1. wurtzite cadmium(II) sulfide (P63mc, #186): vdW-DF3-opt2 isotropic shear modulus 15.7 GPa, Young's modulus of a randomly oriented polycrystal 43.3 GPa, ν (polycrystalline) 0.376, c11 80.1 GPa, c12 50.3 GPa, c13 43.0 GPa; vs experiment: shear modulus = 15 GPa (hexagonal, 293 K, polycrystal average from single-crystal data), Young's modulus = 45 GPa, Poisson's ratio = 0.38, C11 = 84.2 GPa (hexagonal (6mm), single crystal), C12 = 53.2 GPa (hexagonal, single crystal, constant electric field), C13 = 51 GPa